Calculated properties

A sheet of niobium diselenide (ε_biax = +1% in plane) was studied in GGA-PBE, where its lowest optical-branch frequency at the BZ center (negative for an imaginary mode) equals 122.1 cm^-1.

YAl2Si2 (P-3m1) (at 8 GPa) was studied in SevenNet-0 (machine-learned potential), where its lowest optical-branch frequency at the BZ center (negative for an imaginary mode) equals 141.5 cm^-1.

Within GGA-PBE, potassium magnesium trifluoride fluoroperovskite ((110) plane strained biaxially by -0.5%) is found to have a lowest optical-branch frequency at the BZ center (negative for an imaginary mode) of 143.3 cm^-1, a ⟨ε_∞⟩ of 2.054 and a n_avg (long-wavelength limit, mean over directions) of 1.433. Measurements on unstrained KMgF3 (Pm-3m) find an electronic permittivity of 1.85 (single crystal, infrared reflectivity at room temperature) and a refractive index of 1.404 (powder, at 589 nm, grain immersion).

CdMn₅S₆ (C2/m, #12) was studied in MACE-MPA-0 (machine-learned potential) (remark: not the ground state), where its lowest optical-branch frequency at the BZ center (negative for an imaginary mode) equals 50.97 cm^-1.

Within MACE-MPA-0 (machine-learned potential), Hf₂CTa (Imm2, #44) is found to have a lowest optical-branch frequency at the BZ center (negative for an imaginary mode) of -108.7 cm^-1.

Within GGA-PBE, Zn₂HfSnO₆ (R3, #146) is found to have a lowest optical-branch frequency at the BZ center (negative for an imaginary mode) of 40.73 cm^-1.

fluorite-type PtIn₂ ((001) plane strained biaxially by +2%) was studied in PET-OMat-S (machine-learned potential), where its lowest optical-branch frequency at the BZ center (negative for an imaginary mode) equals 116.2 cm^-1.

Within GGA-PBE, wurtzite zinc telluride ((0001) in-plane biaxial strain of +2.4%, no out-of-plane cell relaxation) is found to have a lowest optical-branch frequency at the BZ center (negative for an imaginary mode) of 35.34 cm^-1.